{"compound": "InAl3P3Sb", "space_group": "Pmm2", "method": "evGW0@r2SCAN", "computed direct band gap [eV]": 1.765}
{"compound": "In3Ga2P2As3", "space_group": "C2", "method": "B1WC", "computed direct band gap [eV]": 1.074}
{"compound": "HfCaSe3", "space_group": "P-1, No. 2", "method": "hybrid DFT (HSE06)", "computed direct band gap [eV]": 1.100}
{"compound": "MgAg2GeS2Se2", "space_group": "Fmm2, No. 42", "method": "hybrid DFT (HSE06)", "computed direct band gap [eV]": 1.474}
{"compound": "double perovskite strontium aluminum tantalate", "method": "WC", "computed direct band gap [eV]": 3.687}
{"compound": "Be3Cd2Zn2Te7", "space_group": "R3m", "method": "r2SCAN+D4", "computed direct band gap [eV]": 1.792}
{"compound": "Sr4SbCl5", "space_group": "Immm, No. 71", "method": "GW (G0W0@r2SCAN)", "computed direct band gap [eV]": 2.884}
{"compound": "LiTlZrF6", "space_group": "P312", "system": "+3% biaxial strain in the (0001) plane, other dimensions held", "method": "hybrid DFT (HSE06)", "computed direct band gap [eV]": 7.048}
{"compound": "In4AlPAs4", "space_group": "R3m", "system": "-2% uniaxial strain along [11-20]", "method": "hybrid DFT (HSE06)", "computed direct band gap [eV]": 0.869, "strain energy per atom [meV/atom]": 3.111, "stress along the uniaxial loading direction (positive for tension) [GPa]": -1.872}
{"compound": "ZnCdMg2Se4", "space_group": "P-4m2, No. 115", "system": "+2% (110) biaxial strain", "method": "TASK", "computed direct band gap [eV]": 3.200}
{"compound": "AlInSc2N4", "space_group": "R3m, No. 160", "system": "+0.75% (0001) biaxial strain", "method": "hybrid DFT (HSE06)", "computed direct band gap [eV]": 2.837}
{"compound": "AgAuCl6", "space_group": "P312, No. 149", "system": "applied [0001]–[1-100] shear of +1.12%", "method": "hybrid DFT (HSE06)", "computed direct band gap [eV]": 0.933}
{"compound": "GaInN2", "space_group": "P-4m2, No. 115", "system": "under 15 GPa pressure", "method": "B3PW91", "computed direct band gap [eV]": 2.084, "measured": "In0.5Ga0.5N (alloy, wurtzite, P63mc): band gap = 1.75 eV (film, 295 K, optical absorption)"}
{"compound": "Sn7S2Se2Te3", "space_group": "R-3m", "system": "on the lattice of Pb7S2Se2Te3", "method": "DFT (r2SCAN)", "remark": "doubtful: the gap is so narrow that the bands may be crossed or inverted", "computed direct band gap [eV]": 0.106}
{"compound": "paratellurite (tellurium(IV) oxide)", "system": "-1% (110) biaxial strain", "method": "hybrid DFT (HSE06)", "computed direct band gap [eV]": 4.184, "measured": "unstrained TeO2 (alpha-TeO2 (paratellurite), P41212): smallest direct gap = 3.79 eV (powder, diffuse reflectance spectroscopy)"}
{"compound": "PbMg3SeTe3", "space_group": "P3m1", "method": "AK13", "computed direct band gap [eV]": 2.717}
{"compound": "ZrAuAl", "space_group": "F-43m", "system": "+2% biaxial strain in the (001) plane", "method": "HSE12", "computed direct band gap [eV]": 0.850}
{"compound": "InVO4", "space_group": "I41/a", "method": "AM05+U", "computed direct band gap [eV]": 1.864}
{"compound": "BiAgSTe", "space_group": "R3m, No. 160", "system": "at the lattice parameters of NaBiSTe", "method": "hybrid DFT (HSE06)", "computed direct band gap [eV]": 1.445}
{"compound": "SnCdCs2I6", "space_group": "Fm-3m, No. 225", "method": "r2SCANh", "computed direct band gap [eV]": 2.103}
{"compound": "Ag2BeGeS4", "space_group": "I-4, No. 82", "system": "applied [110]–[001] shear of +1.12%", "method": "mBEEF", "computed direct band gap [eV]": 2.105}
{"compound": "ZnAg2SiO4", "space_group": "I-42m, No. 121", "method": "hybrid DFT (HSE06)", "computed direct band gap [eV]": 2.396}
{"compound": "HfSe3 (hafnium triselenide)", "space_group": "P21/m, No. 11", "method": "HISS", "computed direct band gap [eV]": 1.646}
{"compound": "α-AgGaO2", "space_group": "R-3m", "method": "hybrid DFT (HSE06)", "computed direct band gap [eV]": 3.456, "measured": "AgGaO2 (β, cristobalite structure, Pna21): band gap = 2.18 eV"}
{"compound": "NbCuO3", "space_group": "C2/m, No. 12", "system": "-3% (100) biaxial strain", "method": "DD-RSH-CAM", "computed direct band gap [eV]": 3.092, "measured": "unstrained NbCuO3 (C2/m): smallest direct gap = 2.09 eV (powder, diffuse reflectance)"}
{"compound": "BSi2P", "space_group": "I-42d, No. 122", "method": "hybrid DFT (HSE06)", "computed direct band gap [eV]": 0.936}
{"compound": "Ga4InAs2P3", "space_group": "R3m, No. 160", "method": "optB86b-vdW", "computed direct band gap [eV]": 0.526}
{"compound": "ZnCdSe2", "space_group": "R3m, No. 160", "system": "+1% (0001) biaxial strain", "method": "DFT (r2SCAN)", "computed direct band gap [eV]": 1.193, "measured": "unstrained ZnCdSe2 (alloy, F-43m): band gap = 2.1 eV (experimental value quoted from Adachi's 2009 compilation)"}
{"compound": "ScLu2AlO6", "space_group": "C2/m", "method": "HSE12s", "computed direct band gap [eV]": 5.867}
{"compound": "Zn4SeS2Te", "space_group": "Cm, No. 8", "system": "[100] axis strained uniaxially by +1.2%", "method": "hybrid DFT (HSE06)", "computed direct band gap [eV]": 1.640, "strain energy per atom [meV/atom]": 0.799, "stress along the uniaxial loading direction (positive for tension) [GPa]": 0.940}
{"compound": "AuNaRb2O", "space_group": "P4/mmm, No. 123", "method": "DFT (PBEsol)", "computed direct band gap [eV]": 0.658}
{"compound": "AuGaS2", "space_group": "Cc", "method": "DFT (r2SCAN)", "computed direct band gap [eV]": 2.091}